PET-OMat-S (machine-learned potential) predicts that YCr<sub>2</sub>GeSi (#107) (remark: not the ground state) has an atomic volume of 16.5 Å3/atom.

MS0 gives chalcopyrite zinc silicon nitride an atomic volume of 10.3 Å3/atom.

MS-B86bl gives WRuNi<sub>2</sub> (#123) an atomic volume of 12.5 Å3/atom.

HSE06 hybrid DFT gives Rh3Pt3Au2Zn4 (I4/mmm) (-2.4% uniaxial strain along [001]) an atomic volume of 14.5 Å3/atom.

SevenNet-l3i5 (machine-learned potential) gives PdAuCuZn (#47) an atomic volume of 14.8 Å3/atom.

DFT (PBEsol) gives Hf<sub>4</sub>AsSnN<sub>2</sub> (#187) an atomic volume of 15.6 Å3/atom.

DFT-LDA predicts that tetragonal Mn<sub>3</sub>Ge (#139) (remark: not the ground state; doubtful) has an atomic volume of 11.1 Å3/atom.

HISS+SOC predicts that In<sub>2</sub>Te (#63) (+2% biaxial strain in the (100) plane) has an atomic volume of 31.6 Å3/atom.

r2SCAN meta-GGA predicts that CuGePAs (R3m) has an atomic volume of 19.9 Å3/atom.

DFT (PBEsol) gives Li<sub>2</sub>ScAlO<sub>4</sub> (#121) an atomic volume of 10.9 Å3/atom.

CHGNet 0.3.0 (machine-learned potential) predicts that Nb<sub>3</sub>Ru (#225) has an atomic volume of 17.0 Å3/atom.

r2SCAN meta-GGA gives Ti<sub>6</sub>Nb<sub>2</sub>VZn<sub>3</sub> (#65) (-2.4% biaxial strain in the (001) plane) an atomic volume of 15.8 Å3/atom.

PET-OMAD-S (machine-learned potential) predicts that Ir<sub>2</sub>PdIn<sub>2</sub>Ga (#107) has an atomic volume of 15.9 Å3/atom.

r²SCAN+rVV10 predicts that TaSn<sub>3</sub>S<sub>5</sub>Se<sub>3</sub> (#6) has an atomic volume of 24.0 Å3/atom.

DFT-LDA gives HfPdAgAl (F-43m) (at 20 GPa) an atomic volume of 14.7 Å3/atom.

DFT (PBEsol) gives NbVCl<sub>6</sub> (#139) (remark: not the ground state) an atomic volume of 27.0 Å3/atom.

TM gives AlBN<sub>2</sub> (#156) (at 4 GPa) an atomic volume of 8.1 Å3/atom.

SG4 predicts that YOs2GeAs (I4mm) has an atomic volume of 17.4 Å3/atom.

PET-MAD-S 1.6 (machine-learned potential) gives Cs<sub>4</sub>Br<sub>3</sub>I (#65) an atomic volume of 51.3 Å3/atom.

r2SCAN meta-GGA gives Hg<sub>4</sub>Zn<sub>4</sub>Se<sub>5</sub>S<sub>3</sub> (#1) an atomic volume of 24.6 Å3/atom.

r²SCAN+rVV10 gives Ca<sub>3</sub>Cu<sub>2</sub>Zn<sub>2</sub>P<sub>4</sub> (#164) (-1.5% uniaxial strain along [0001]) an atomic volume of 18.2 Å3/atom. In experiments on unstrained Ca3Cu2Zn2P4 (P-3m1), the volume is 18.71 Å³/atom (diffraction).

r²SCAN+rVV10 gives Cs<sub>2</sub>SrZnBr<sub>6</sub> (#225) an atomic volume of 34.4 Å3/atom.

DFT (PBEsol) predicts that platinum has an atomic volume of 15.0 Å3/atom. Experimentally, it has a volume of 15.09 Å³/atom (diffraction).

PET-MAD-S 1.6 (machine-learned potential) predicts that LaAgCuGa<sub>3</sub> (#187) has an atomic volume of 18.5 Å3/atom.

r²SCAN+rVV10 predicts that PtCoCuAl2 (Cm) has an atomic volume of 14.1 Å3/atom.

r2SCAN meta-GGA gives Mg<sub>2</sub>LaZn<sub>2</sub> (#69) an atomic volume of 23.0 Å3/atom.

PET-OMAD-S+D3(BJ) (machine-learned potential) gives NaPt<sub>2</sub>Se<sub>3</sub> (#166) (remark: doubtful: it relaxed to a cell whose proportions differ from the given one's by over 8%) an atomic volume of 20.7 Å3/atom.

GFN1-xTB (tight binding) predicts that SnSi7 (I-42m) (-2% biaxial strain in the (001) plane) has an atomic volume of 22.5 Å3/atom.

rVV10 gives Ge<sub>2</sub>Sb<sub>2</sub>S<sub>2</sub>Te<sub>3</sub> (#160) an atomic volume of 29.0 Å3/atom.

DFT-LDA gives ZrVI<sub>6</sub> (#162) (at 8 GPa) (remark: not the ground state; doubtful) an atomic volume of 26.9 Å3/atom.

PET-OMat-S (machine-learned potential) predicts that MgZn<sub>4</sub>SSe<sub>4</sub> (#160) (at 4.5 GPa) has an atomic volume of 22.0 Å3/atom.

PET-OMat-S (machine-learned potential) gives rutile tin dioxide (+2.4% biaxial strain in the (110) plane) an atomic volume of 13.1 Å3/atom. Measurements on unstrained SnO2 (P42/mnm) find a volume of 11.92 Å³/atom (diffraction).